Computed values

1. Se$_8$S [P1, triclinic]: MACE-MPA-0+D3(BJ) (machine-learned potential) (remark: doubtful: it relaxed to a cell whose proportions differ from the given one's by over 8%) mean atomic volume 28.4 Å^3/atom
2. Nb$_2$Cr$_2$CN [P4mm, tetragonal]: DFT (PBEsol) lowest zone-centre optic mode frequency (negative when imaginary) 151.5 cm-1
3. Co$_4$NiSi$_{10}$ [C2/m, monoclinic], Ge$_{\mathrm{Si}}$ (site 4 of 5), 1 in 30: DFT (PBE) a 6.575 angstrom, b-axis length 3.801 angstrom, length of lattice vector c 15.72 angstrom, average distance from the dopant site to its 4 nearest neighbors 2.369 angstrom, volume change per atom 0.559 %
4. LaYSc$_2$O$_6$(010) [Cm, monoclinic], 3.5 Å film: HSE06 hybrid DFT calculated E$_g$ 4.24 eV
5. ThB$_{12}$(001) [Fm$\bar{3}$m, cubic], 11.3 Å film: r2SCAN+SOC surface formation energy 3.63 J m-2
6. WSTe [R3m, rhombohedral]: PBE0@PBE calculated minimum direct band gap 2.789 eV
7. MoW$_2$S$_3$Te$_3$, two-dimensional structure: HSE06 hybrid DFT (remark: doubtful) electron affinity χ 4.55 eV
8. ScNi6C2S2 [Pm]: r2SCAN meta-GGA (remark: doubtful: it includes the strain energy of another functional's geometry) enthalpy of formation -0.26 eV per atom
9. CaCd$_2$Zn$_5$O$_8$ [P3m1, trigonal], In$_{\mathrm{Cd}}$ (site 1 of 2), 16.7% In: DFT (PBEsol) a 3.366 angstrom, length of lattice vector c 21.92 angstrom, average distance from the dopant site to its 4 nearest neighbors 2.079 angstrom, volume change per atom 0.283 %
10. Hf$_3$S$_4$Se$_2$ [Cm, monoclinic], two-dimensional structure, 2 layers: HSE06@PBE electron affinity χ 4.76 eV
11. MgHf2O5 [Cmcm], (001) surface, 5.2 Å film: HSE06@PBE ionization potential 6.69 eV
12. PtNiSi2 [Pmn21], (100) surface, 7.0 Å film: DFT (PBEsol) E$_{vac}$ − E$_F$ 4.93 eV
13. rock salt SnTe [Fm$\bar{3}$m, cubic]: DFT (PBEsol) isotropic shear modulus μ (Hill approximation) 31.78 GPa, polycrystalline Young's modulus (Hill) 78.30 GPa, c$_{11}$ 141.5 GPa, c$_{12}$ 2.23 GPa, c$_{44}$ 17.62 GPa, Voigt-Reuss-Hill Poisson ratio ν$_{VRH}$ 0.232; vs expt.: shear modulus 19.7 GPa (ultrasonic pulse echo), Young's modulus 51.2 GPa (ultrasonic pulse echo), C11 109.3 GPa (cubic, 293 K), C12 7.5 GPa (298 K), C44 11.72 GPa (298 K), Poisson's ratio 0.3 (ultrasonic pulse echo)
14. In$_3$GaTe$_2$SeS [Cm, monoclinic]: rev-vdW-DF2 calculated E$_g$ 0.19 eV
15. L10 CoNi(110), 8.6 Å film: DFT-LDA density of states within about 0.2 eV of the Fermi energy 1.397 states/eV per atom, degree of spin polarisation around E$_F$ -77.65 %, maximum site-projected spin moment 1.812 Bohr magnetons
16. CdZnTe$_2$(11$\bar{2}$0) [P3m1, trigonal], 9.0 Å film: DFT (PBE) electron affinity χ 3.67 eV
17. Mg3ZnO4 [P3m1], (11-20) surface, 4.9 Å film: DFT (PBE) ionization potential 5.35 eV
18. Ca2ZnN2 [I4/mmm], (110) surface, 10.0 Å film: r2SCAN meta-GGA electron affinity χ 2.41 eV
19. ReSTe [F$\bar{4}$3m, cubic]: DFT (PBEsol) a 10.01 angstrom, density 9.159 g/cm³, avg. NN distance r$_{NN}$ 2.482 angstrom, shortest nearest-neighbor distance 2.331 angstrom; vs expt.: a = 10.044 Å (296 K, diffraction)
20. zinc blende CdS(110) [F$\bar{4}$3m, cubic], 14.5 Å film: PBE+D3 electron affinity χ 4.55 eV; vs expt.: CdS (P63mc): electron affinity 4.5 eV (approximate value)
21. In$_2$Al$_2$PAs$_3$ [Amm2, orthorhombic]: MACE-MPA-0 (machine-learned potential) mean atomic volume 25.5 Å^3/atom
22. MoOs(11$\bar{2}$0) [P$\bar{6}$m2, hexagonal], 9.6 Å film: DFT (PBEsol) avg. NN distance r$_{NN}$ 2.589 angstrom, slab thickness d between the centres of the outermost atoms 8.088 angstrom, shortest nearest-neighbor distance 2.538 angstrom
23. tiemannite (HgSe): DFT (PBE) mean atomic volume 30.8 Å^3/atom; vs expt.: volume 28.15 Å³/atom (diffraction)
24. Ga$_2$AlSb$_3$(11$\bar{2}$0) [P3m1, trigonal], 6.6 Å film: PW91 ionization potential 4.60 eV
25. CdSe [Fm-3m]: DFT (PBEsol) (remark: doubtful) density of states within about 0.2 eV of the Fermi energy 0.207 states/eV per atom
26. In$_2$GaAlN$_4$ [I$\bar{4}$2m, tetragonal], neutral Vac$_{\mathrm{Ga}}$, 32-atom cell: DFT (PBE) average displacement of first-nearest-neighbor atoms away from the defect site 0.431 angstrom, largest displacement magnitude among host-lattice atoms 0.431 angstrom
27. PbSiGe$_2$(11$\bar{2}$0) [P3m1, trigonal], 8.5 Å film: r2SCAN+SOC E$_{vac}$ − E$_F$ 4.31 eV
28. InAlSb$_2$ [P$\bar{4}$m2, tetragonal]: MS2 calculated largest E$_g$ near the Fermi energy 0.956 eV, calculated HOMO-LUMO energy gap ΔE$_{HL}$ 0.956 eV
29. AgInBi [Imm2, orthorhombic]: AM05 density of states within about 0.2 eV of the Fermi energy 0.427 states/eV per atom, mean carrier speed at the Fermi energy 9.467 10⁵ m/s
30. A7 Sb(11$\bar{2}$0), 15.1 Å film: DFT (PBEsol) (remark: doubtful) density of states within about 0.2 eV of the Fermi energy 0.170 states/eV per atom
31. rock salt TiN [Fm$\bar{3}$m, cubic], neutral Vac$_{\mathrm{N}}$, 32-atom cell, Ti-rich: DFT-LDA (remark: doubtful: it includes the strain energy of another functional's geometry) E$_f$ -0.97 eV
32. AsBr3Sr3 [Pm-3m, #221], neutral bromine-on-arsenic antisite defect, relative to the pure elements, supercell of 28 atoms: r2SCAN meta-GGA E$_f$ 1.40 eV